First-principles data

Compound  Symmetry  Case  Theory  Remark  Result  lab value
Ba3ZrPb2O9  P4/mmm  -  MACE-MPA-0 (machine-learned potential)  without LO-TO splitting  highest-frequency Γ mode without LO–TO splitting 638 cm^-1  -
RuCr2NbCN  No. 6  -  PBE  -  average volume per atom 11.2 A^3/atom  -
CoSe  No. 194  -  LDA  -  mean density of states in a window of roughly ±0.2 eV centred on EF 0.884 states/eV per atom; mean Fermi velocity ⟨vF⟩ 3.524 10⁵ m/s  -
VInO4  No. 141  -  PBEsol  -  average volume per atom 12.2 A^3/atom  VInO4 (Cmcm): volume = 13.53 Å³/atom (diffraction)
FeMnAs  No. 189  -  PBEsol  -  maximum local spin moment 3.023 μB  FeMnAs (P4/nmm): ordered moment = 3.6 μB (for Mn, neutron diffraction)
AlInNSb  No. 156  +2% uniaxial deformation along [0001]  r2SCAN+SOC  -  mean density of states in a window of roughly ±0.2 eV centred on EF 0.185 states/eV per atom; uniaxial tensile stress (negative in compression) 2.559 GPa  -
Al2TaNbO8  Cm  +0.75% biaxial strain in the (001) plane  PBE  -  maximum first-shell bond length around aluminum 1.998 angstrom; (001) out-of-plane strain -0.445 %  -
ordered Ta0.5Nb0.5C  No. 156  -  r2SCAN  -  mean density of states in a window of roughly ±0.4 eV centred on EF 0.325 states/eV per atom  -
CsSnBrI2 perovskite  P4/mmm  -1.5% biaxial strain in the (001) plane  rev-vdW-DF2  -  calculated electronic band gap 0.41 eV  unstrained CsSnBrI2 (phase not stated): optical gap = 1.37 eV (Tauc plot)
ordered Al0.25Ga0.75Te0.375Se0.375S0.25  No. 6  external pressure of 4.5 GPa  r2SCAN+D3(BJ)  -  maximum first-shell bond length around selenium 2.485 angstrom; relative change in volume ΔV/V0 -10.38 %  -
ordered GaTe0.25Se0.75  No. 156  -1.2% uniaxial deformation along [11-20]  SevenNet-l3i5+D3(BJ) (machine-learned potential)  without LO-TO splitting  highest-frequency Γ mode without LO–TO splitting 275 cm^-1  -
NiCo5Fe6  No. 47  -  PBEsol  -  mean density of states in a window of roughly ±0.4 eV centred on EF 0.995 states/eV per atom; spin polarisation near the Fermi level -68.98 %; maximum local spin moment 2.717 μB  -